Simulation summary

## O6Sc2SiZn (space group I4/m, tetragonal), P = 8 GPa
DFT-PBE results
calculated minimum vertical band gap: 2.098 eV

## zinc-blende boron monophosphide
PBE0 results
calculated minimum vertical band gap: 5.125 eV
experiment: BP (F-43m): smallest direct gap 4.25 eV (film, photo- and electroreflectance)

## SiSn (space group P63mc), +0.5% biaxial strain in the (0001) plane
optB88-vdW results
remark: doubtful: the gap is so narrow that the bands may be crossed or inverted
calculated minimum vertical band gap: 0.033 eV

## NaLaHf2O6 (space group Amm2)
PBE0@PBE results
calculated minimum vertical band gap: 6.687 eV

## As2S3, sheet, +1% uniaxial strain in its plane, at right angles to a shortest lattice vector
PBE+D4 results
calculated minimum vertical band gap: 2.173 eV

## Li2TaNbO6 (space group R-3), -4.5% biaxial strain in the (0001) plane
HSE06@PBE results
calculated minimum vertical band gap: 4.965 eV

## Ta2O5 (space group Cmmm), -0.5% biaxial strain in the (001) plane
HSE06@PBE results
calculated minimum vertical band gap: 4.550 eV
experiment: unstrained Ta2O5 (Amm2): band gap 4.0 eV (powder, diffuse reflectance)

## GeTe4Y2 (space group I-4m2, tetragonal), keeping the GeSb2Te4 lattice
DFT-r2SCAN results
calculated minimum vertical band gap: 0.821 eV

## Mg3O4Zn (space group Pmm2, orthorhombic), +1.5% biaxial strain in (010), no Poisson relaxation
HSE06@PBE results
calculated minimum vertical band gap: 4.335 eV

## GaN3Y2 (space group P3m1, trigonal)
GW (G₀W₀@PBE) results
calculated minimum vertical band gap: 2.068 eV

## strontium monoxide (space group P63/mmc, hexagonal), initial structure: P63/mmc
HSE06@PBE results
calculated minimum vertical band gap: 4.228 eV
experiment: SrO (Fm-3m): smallest direct gap 5.79 eV (at X, at an unstated temperature, by optical measurements, on a single crystal)

## Cd2SnGeO6 (space group R3)
PBE0 results
calculated minimum vertical band gap: 3.228 eV

## Si7Sn (space group Cm, monoclinic)
HSE06@PBE results
calculated minimum vertical band gap: 0.904 eV

## α-cristobalite GeO2 (space group P41212), +1.6% biaxial strain in the (110) plane
HSE06@PBE results
calculated minimum vertical band gap: 5.298 eV
experiment: unstrained GeO2 (rutile, P42/mnm): band gap 4.68 eV

## Y2TaNbO8 (space group C2), -3% uniaxial strain along [010]
RPBE results
calculated minimum vertical band gap: 3.939 eV

## CaB2SnO6 (space group R-3), at 3 GPa
DFT-r2SCAN results
calculated minimum vertical band gap: 5.198 eV